DFT results

Bi2Sn2Te5 in No. 164 by HSEsol (remark: without spin-orbit coupling) -> theoretical E_gap 0.6 eV
MgNiGe2O6 in No. 15 by r2SCAN (remark: the magnetic order is undecided) -> maximum atomic magnetic moment μ_max 1.66 μB, net magnetization 0.22 T, min(E_non-FM) − EFM -3 meV per magnetic atom
BaCuScS3 in No. 63 by r2SCAN -> theoretical E_gap 1.1 eV [experiment: band gap = 2.06 eV (powder, diffuse reflection spectroscopy)]
AlGeO3 in No. 162, temperature: 300, grain: 5 by r2SCAN -> maximum directional lattice thermal conductivity at 300 K from the Boltzmann transport equation with r2SCAN 50.60 W/m·K, isotopically pure average lattice thermal conductivity at 300 K (r2SCAN, BTE) 46.37 W/m·K, four-phonon scattering fraction for heat-carrying modes at 300 K from the Boltzmann transport equation with r2SCAN 2.0 %, thermal-conductivity-weighted median phonon mean free path at 300 K from r2SCAN BTE calculations 207.3 nm, κL along a at 300 K (BTE, r2SCAN) 50.60 W/m·K, κL along b at 300 K (r2SCAN, phonon BTE) 50.60 W/m·K
YMn4Ga4Al4 in No. 139 by r2SCAN -> shear modulus G 69 GPa, Young's modulus E 163 GPa
HgGa4Sb4Te in No. 160 by r2SCAN -> theoretical min. direct gap 0.12 eV
RbAuTe(11-21) in No. 194 by r²SCAN+rVV10 -> surface energy per unit area 0.4 J/m2
La5SbTe3I in No. 107 by r²SCAN+rVV10 -> volume 34 A^3/atom
BaSi4O9 in P-6c2 by HSE06 -> theoretical E_gap 6.2 eV
copper(I) tetracyanoborate (CuBC4N4) in No. 215 by HSE06 -> theoretical E_gap 4.8 eV
O3-NaScO2 in No. 166, temperature: 300, grain: 20, mass of: Na, mass: 6.9 by Boltzmann equation in r²SCAN, with Na's mass set to 6.9 -> off-diagonal share of the phonon thermal conductivity at 300 K from r2SCAN Boltzmann transport with one atomic species assigned a different mass 1.00 %, relative weight of four-phonon processes in the scattering of heat-conducting phonons at 300 K after changing the mass of one atomic species (r2SCAN Boltzmann transport) 8.0 %, mean free path above which phonons carry half of the heat at 300 K (Boltzmann transport equation, r²SCAN, altered mass for one element) 21.1 nm, r2SCAN phonon thermal conductivity in the a direction at 300 K from Boltzmann transport theory with one element's mass artificially altered 23.04 W/m·K, κL along b at 300 K (r2SCAN, phonon BTE, modified mass for one element) 23.04 W/m·K, κph ∥ c (300 K, phonon BTE, DFT-r2SCAN, modified mass for one element) 7.83 W/m·K
Sr2Pt4In3(150) in No. 64 by r2SCAN -> surface energy per unit area 0.9 J/m2
Mg2OS in No. 59 by HSE06 -> net magnetization 0.0 Bohr magnetons per atom
RbLi2BO3 in No. 62 by r²SCAN+rVV10 -> formation energy from the elements -2.4 eV per atom
Ti3W2O12 in No. 60 by r²SCAN with the gap of HSE06, with independent particles -> k (film, λ = 193 nm) 1.46, thin-film refractive index (n) at λ = 193 nm 1.88
ScAuAl2 in Cmcm by G0W0 from r²SCAN -> G0W0 electron lifetime at 2 eV 3.9 fs, electron IMFP at 2 eV (G0W0) 0.8 nm, electron IMFP at 5 eV (G0W0) 0.7 nm, hot-hole lifetime at 2 eV (G0W0) 7.8 fs, hot-hole inelastic mean free path λh at 2 eV from one-shot GW 4.4 nm
calcite-type indium borate in No. 167, gap: HSE06, wavelength: 589, thickness: 500 by r²SCAN with independent particles and HSE06's gap, at long wavelengths -> n(0) (IPA) 1.789, long-wavelength birefringence in the independent-particle approximation 0.078 [experiment: refractive index = 1.7717 (at 643.8 nm, along c, minimum-deviation prism)]
SrDy2O4 in No. 227 by r2SCAN -> ρ_calc 6.78 g/cm³, decomposition energy (negative if stable) 31 meV per atom
Er5CuS4 in No. 87 by r²SCAN+rVV10 -> volume 20 A^3/atom
CuZn2GaS4 in No. 121, carriers: holes, per-atom: 0.1 by PBEsol -> SC transition temperature (hole-doped, 0.1 h⁺/atom) 0.0 K, superconducting critical temperature Tc at a hole doping of 0.1 per atom (anisotropic theory) 0.0 K, electron-phonon coupling strength at a hole concentration of 0.1 per atom 0.19, ħω_log at a doping level of 0.1 holes per atom 15.3 meV
ScTi9N10(-121) in No. 2 by r2SCAN -> surface energy per unit area 1.5 J/m2
MnCr(PO4)2 in P21/m, element: P, hole: whole by HSE06, with a whole hole -> position of the first maximum in the first derivative of the HSE06 P K-edge XAS spectrum 2150.2 eV, P K-edge first-peak energy (HSE06) 2151.1 eV, HSE06 σ_abs at the first P K-edge XAS peak 0.71 Mb, position of the phosphorus K-edge absorption maximum calculated with HSE06 2151.1 eV
NdFe6Ga6 in No. 71 by r²SCAN+DMFT at 600 K with a fixed double counting, paramagnetic, from the conductivity under 0.5 eV -> effective plasma frequency ωp from the DMFT optical spectral weight below 0.5 eV 3.84 eV
double perovskite Ca2ScSbO6, temperature: 300, mass of: Ca, mass: 87.6 by Boltzmann equation in r²SCAN, with Ca's mass set to 87.6 -> average lattice thermal conductivity at 300 K (BTE, r2SCAN) with the atomic mass of one element changed 5.62 W/m·K, phonon thermal conductivity κph in the highest-κ direction at 300 K, from the Boltzmann equation with r2SCAN and a modified mass for one element 5.96 W/m·K, lattice thermal conductivity along the least conductive direction at 300 K (BTE, r2SCAN, one element's atomic mass modified) 5.43 W/m·K, ratio of maximum to minimum directional lattice thermal conductivity at 300 K from the Boltzmann transport equation with r2SCAN and an altered atomic mass for one element 1.10, isotopically pure average lattice thermal conductivity at 300 K (r2SCAN, BTE, one element's mass changed) 5.65 W/m·K, mean phonon Γ/ω at 300 K (r2SCAN BTE, atomic mass of one species altered) 2.18 %